{"compound": "Al2SSe2", "space_group": "C2/m", "method": "DD-RSH-CAM", "calculated smallest direct gap [eV]": 2.250}
{"compound": "C1 N2 Nb4 Ta2", "space_group": "C2, no. 5", "method": "r2SCAN", "λ": 0.321, "300 K electron mean free path [nm]": 7.503}
{"compound": "As3 Be4 Na4 P1", "space_group": "I4mm, no. 107", "method": "AM05", "remark": "doubtful: it includes the strain energy of another functional's geometry", "formation energy from the elements [eV per atom]": -0.37}
{"compound": "Ca1 Cd2 Te4 Zn1", "space_group": "R3m, no. 160", "method": "LDA", "electron effective mass m* [mₑ]": 0.10}
{"compound": "S2 Sc3 Se1", "space_group": "Immm, no. 71", "method": "PBEsol", "density of states N(E) averaged over approximately EF ± 0.2 eV [states/eV per atom]": 0.523, "GH [GPa]": 53.68, "Hill Young's modulus EH [GPa]": 137.1, "ν_VRH": 0.277, "longitudinal wave velocity of the polycrystalline aggregate [km s⁻¹]": 6.367, "transverse sound velocity vt of the polycrystalline aggregate [km s⁻¹]": 3.535}
{"compound": "Ge4 Sn1", "space_group": "Imma, no. 74", "system": "(100) in-plane biaxial strain of +2.4%", "method": "r2SCAN", "density of states N(E) averaged over approximately EF ± 0.2 eV [states/eV per atom]": 0.058, "E_strained − E_unstrained [meV per atom]": 11.73, "mean biaxial stress (tension positive) [GPa]": 3.000}
{"compound": "Ag2 Ge1 S2 Se2 Zn1", "space_group": "C2, no. 5", "method": "TASK", "mh* (harmonic average over directions) [mₑ]": 0.463}
{"compound": "Ta2GaC MAX phase", "space_group": "P63/mmc", "system": "-1.2% uniaxial strain along [1-100]", "method": "MACE-MPA-0 (machine-learned potential)", "E_strained − E_unstrained [meV per atom]": 1.738, "uniaxial stress σ (positive in tension) [GPa]": -3.210}
{"compound": "Bi2 Ga7 P3 Sb2", "space_group": "R3m, no. 160", "method": "r²SCAN0+SOC", "calculated smallest direct gap [eV]": 0.505}
{"compound": "zinc-blende ZnSe", "system": "-1.5% strain applied along the [001] axis", "method": "PBEsol", "calculated smallest direct gap [eV]": 1.203, "measured": "unstrained ZnSe (zincblende, F-43m): band gap = 2.7 eV (298 K)"}
{"compound": "P1 Pd1 Y1", "space_group": "P6_3/mmc, no. 194", "system": "(0001) in-plane biaxial strain of +2%", "method": "r2SCAN", "lattice constant a [Å]": 4.229, "c [Å]": 7.426, "ρ [g/cc]": 6.533, "average nearest-neighbor distance [Å]": 2.650, "smallest first-neighbour distance of palladium [Å]": 2.442, "maximum distance from Pd to its first-shell neighbors [Å]": 2.442}
{"compound": "Ag1 F6 Se1", "space_group": "Fm-3m, no. 225", "method": "PET-MAD-S 1.6 (machine-learned potential)", "bulk modulus B [GPa]": 44}
{"compound": "Mg3BN3", "space_group": "P63/m", "system": "at 12 GPa", "method": "PBEsol", "volume [Å³/atom]": 9.4, "measured": "Mg3BN3 (P63/mmc) at ambient pressure: volume = 12.46 Å³/atom (diffraction)"}
{"compound": "lanthanum oxide bromide", "space_group": "P4/nmm, no. 129", "method": "r²SCAN+D3(BJ)-ATM", "calculated smallest direct gap [eV]": 4.238, "measured": "optical gap = 5.35 eV (powder, diffuse reflectance edge)"}
{"compound": "Al2 Ge1 Mn2", "space_group": "P-3m1, no. 164", "method": "r2SCAN", "remark": "without LO-TO splitting", "highest-frequency Γ mode without LO–TO splitting [cm⁻¹]": 362}
{"compound": "Ag1 Cu1", "space_group": "P-3m1, no. 164", "method": "r2SCAN", "density of states N(E) averaged over approximately EF ± 0.2 eV [states/eV per atom]": 0.281, "direction-averaged Drude plasma frequency [eV]": 8.736, "Drude plasma frequency for light polarized in the basal plane [eV]": 8.731, "ħω_p,c [eV]": 8.745, "ρ0λ averaged over transport directions [10⁻¹⁶ Ω m²]": 8.087, "(ρλ)_ab [10⁻¹⁶ Ω m²]": 7.923}
{"compound": "hexagonal InGaO3", "system": "(11-20) in-plane biaxial strain of +0.8%", "method": "PBEsol", "E_strained − E_unstrained [meV per atom]": 1.096, "mean biaxial stress (tension positive) [GPa]": 2.130}
{"compound": "F6 Li1 Mo1 Na2", "space_group": "Fm-3m, no. 225", "method": "r²SCAN+D3(BJ)", "calculated band-gap energy [eV]": 2.33}
{"compound": "Al5 As3 Ga2 P4", "space_group": "R3m, no. 160", "method": "r²SCANh", "calculated band-gap energy [eV]": 1.97}
{"compound": "Cu5 Pt3", "space_group": "R-3m, no. 166", "method": "EAM (force field)", "remark": "without LO-TO splitting", "highest-frequency Γ mode without LO–TO splitting [cm⁻¹]": 259}
{"compound": "Ta1 Ti2 W3", "space_group": "P3m1, no. 156", "method": "optB88-vdW", "remark": "doubtful: it includes the strain energy of another functional's geometry", "formation energy from the elements [eV per atom]": -0.06}
{"compound": "Br2 I1 Na1", "space_group": "C2/m, no. 12", "method": "PBEsol", "remark": "doubtful", "relative permittivity εr (electronic contribution, averaged over directions)": 3.905, "orientationally averaged refractive index in the long-wavelength limit": 1.976}
{"compound": "Rb1 Se4 Te1 Tl1", "space_group": "Cm, no. 8", "method": "RPA@r²SCAN", "formation energy from the elements [eV per atom]": -0.48}
{"compound": "InNbO4", "space_group": "Pnc2", "system": "+2.4% biaxial strain in the (001) plane", "method": "rMS-RPBEl", "E_strained − E_unstrained [meV per atom]": 11.10, "mean biaxial stress (tension positive) [GPa]": 6.376}
{"compound": "Al2 Y1", "space_group": "I4/mmm, no. 139", "system": "using the Mg2Y cell parameters", "method": "PBEsol", "(ρλ)_ab [10⁻¹⁶ Ω m²]": 8.758, "ρ0λ along c [10⁻¹⁶ Ω m²]": 12.45}
{"compound": "Cd4 La1 Y1", "space_group": "F-43m, no. 216", "system": "using the Mg4LaY cell parameters", "method": "PBEsol", "density of states N(E) averaged over approximately EF ± 0.2 eV [states/eV per atom]": 0.940, "direction-averaged Drude plasma frequency [eV]": 3.450, "ρ0λ averaged over transport directions [10⁻¹⁶ Ω m²]": 17.12}
{"compound": "Na2CdSbH", "space_group": "P4/mmm", "method": "PET-MAD-S 1.6 (machine-learned potential)", "volume [Å³/atom]": 19.4}
{"compound": "Ga1 S1 Se1 Tl1", "space_group": "C2/m, no. 12", "method": "evGW0@PBEsol", "calculated smallest direct gap [eV]": 1.444}
{"compound": "Hf1 O4 Sn1", "space_group": "P2_1/c, no. 14", "method": "rVV10", "calculated smallest direct gap [eV]": 2.593}
{"compound": "O8 Pb1 Zr3", "space_group": "P-43m, no. 215", "method": "PBEsol", "remark": "doubtful: the cell is unstable against strain in DFT", "c11 [GPa]": 188.3, "c12 [GPa]": 232.2, "c44 [GPa]": 48.87, "GH [GPa]": 62.15, "Hill Young's modulus EH [GPa]": 170.1, "ν_VRH": 0.368}
{"compound": "Cd2STe", "space_group": "Pmn21", "method": "r²SCAN+rVV10", "remark": "without LO-TO splitting", "highest-frequency Γ mode without LO–TO splitting [cm⁻¹]": 273}
{"compound": "Rh5 Zn1", "space_group": "P4/mmm, no. 123", "system": "(001) in-plane biaxial strain of +2.4%", "method": "PBEsol", "minimum optical phonon frequency ω_min at the Γ point (imaginary modes negative) [cm⁻¹]": 95.23}